Simulation summary

| formula | space group | system | experimental value | functional | remark | result |
|---|---|---|---|---|---|---|
| ordered Hg₀.₂₅Cd₀.₇₅S₀.₇₅Se₀.₂₅ | P3m1 | neutral S on the Hg site (S_Hg), 32-atom supercell, elemental reference states | - | DFT (r2SCAN) | doubtful: two programs disagree under PBEsol | ΔE_f 1.73 eV |
| HgBe₃S₂Se₂(112̄0) | R3m | d_slab = 7.3 Å | - | DFT-PBE | - | IP 5.53 eV |
| WNb(010) | Cmmm | d_slab = 6.8 Å | - | DFT-PBE | - | N(E) within ~0.2 eV of E_F 1.091 states/eV per atom |
| HfZrS4 | C2/m | sheet, 3 layers | - | DFT (LDA) | - | calculated minimum direct band gap 0.979 eV |
| Si₄Ge₃C | P4̄3m | - | - | DFT (r2SCAN) | - | density ρ 3.945 g/cm3; mean nearest-neighbour distance 2.151 Å; length of lattice vector a 5.242 Å; average bond length from Ge to its 4 closest atoms 2.363 Å; average bond length from C to its 4 closest atoms 2.024 Å |
| Zn₃Hg₂MgS₆ | Cm | Cu substituting for Zn (Cu_Zn) (site 3 of 3), 1-in-6 replacement | - | DFT (r2SCAN) | - | substitutional energy 1.88 eV |
| MoSeTe | Pmn2₁ | two-dimensional crystal, 1L | - | HSEsol | - | calculated energy band gap 0.39 eV |
| ordered Sn₀.₂₅Si₀.₇₅C(112̄0) | P3m1 | d_slab = 4.8 Å | - | DFT-PBEsol | - | work function 5.00 eV |
| TaNbO5 | Pmn21 | - | - | r2SCAN+D3(BJ) | doubtful: it includes the strain energy of another functional's geometry | ΔE_f -2.97 eV per atom |
| rhombohedral Sb(112̄0) | - | d_slab = 10.8 Å | - | PET-MAD-S 1.6 (machine-learned potential) | - | surface energy 0.63 J/m² |
| Ni2GeSi | Pmn21 | (100) surface, 5.0 Å film | - | MACE-MPA-0 (machine-learned potential) | - | surface energy 1.59 J/m² |
| alpha-cristobalite SiO2 | P41212 | (100) surface, 5.0 Å film | SiO2 (amorphous): mean surface energy 0.259 J/m² (296 K, heat of solution) | AM05 | doubtful: it includes the strain energy of another functional's geometry | surface energy 0.63 J/m² |
| Cu₃Ni | Cmmm | - | - | DFT-PBEsol | - | length of lattice vector a 5.016 Å; cell parameter along the b axis 7.011 Å; c-axis length 2.512 Å |
| bcc Fe(001) | Im3̄m | d_slab = 9.9 Å | work function 4.68 eV (bcc, single crystal, (001) face) | DFT-PBE | - | work function 3.87 eV |
| CdHgS2 | - | (11-20) film, about 8 Å thick ({110} on the underlying cubic axes), with Se for the outermost S | - | HSE06@PBE | - | IP 6.10 eV |
| ZnO | I4/mmm | Fe substituting for Zn (Fe_Zn), 25% Fe doping, -0.8% biaxial strain in the (001) plane | - | DFT-PBE | - | net spin magnetic moment per cell 4.035 Bohr magnetons; largest atomic spin magnetic moment 3.502 Bohr magnetons |
| ordered Cd₀.₅Zn₀.₅Se(010) | Cm | d_slab = 8.3 Å | - | DFT-PBEsol | - | mean nearest-neighbour distance 2.449 Å; slab thickness between the outermost nuclei 6.905 Å; closest atom–atom distance 2.371 Å |
| fct PtCo(110) | - | d_slab = 11.3 Å | - | DFT-PBEsol | - | work function 5.21 eV |
| In2Al4NP5 | P1 | - | - | r2SCANh | - | calculated largest gap near E_F 0.805 eV; calculated HOMO-LUMO gap 0.805 eV |
| SnGeTe2 | Cm | - | - | HSE06@PBE | - | calculated energy band gap 0.70 eV |
| VGe₂Sb(112̄0) | R3m | d_slab = 5.5 Å | - | DFT (LDA) | - | surface energy 0.76 J/m² |
| ordered LiGa₀.₅In₀.₅O₂ | C222₁ | - | - | SevenNet-l3i5 (machine-learned potential) | - | bulk modulus K 71 GPa |
| Hf₂CSi(100) | Pmn2₁ | d_slab = 6.4 Å | - | DFT (r2SCAN) | - | N(E) within ~0.2 eV of E_F 0.316 states/eV per atom |
| ordered Sn₀.₇₅Ge₀.₂₅S₁.₅Se₀.₅ | P1 | - | - | r2SCAN+D3(BJ) | - | electron effective mass m* 0.33 m0 |
| ordered Mg₀.₄Cd₀.₄Hg₀.₂Te₀.₄Se₀.₆ | P1 | - | - | PET-OMat-S+D3(BJ) (machine-learned potential) | - | volume 30.1 Å³ per atom |
| SnAg₃ | R3̄m | - | SnAg3 (Pmmn): band gap 0 eV (a metal, no gap) | DFT-PBEsol | - | calculated energy band gap 0.00 eV |
| SnSi3 | Fmm2 | - | - | PET-OMAD-S (machine-learned potential) | - | volume 24.5 Å³ per atom |
| Sn₅MgO₆ | Cm | - | - | MACE-MPA-0 (machine-learned potential) | doubtful: it includes the strain energy of another functional's geometry | ΔE_f -1.56 eV per atom |
| PbCdPt | P4/nmm | - | - | DFT-PBE | without LO-TO splitting | highest phonon wavenumber at q = 0 (without LO–TO splitting) 126 cm^-1 |
| MgAg2 | - | (001) film, about 10 Å thick ({0001} on the underlying hexagonal axes), with Sn for the outermost Ag | - | r2SCAN+D3(BJ) | - | work function 3.85 eV |
| cubic AlSb(110) | - | d_slab = 4.4 Å | electron affinity 3.65 eV (single crystal, (110) face, photoelectric threshold minus gap) | HSE06@PBE | - | electron affinity (EA) 3.42 eV |
| graphite (C) | P6₃/mmc | two-dimensional crystal, layer count 4 | C (graphene, P63/mmc): work function 4.34 eV (monolayer, film) | DFT (LDA) | doubtful | work function 4.54 eV |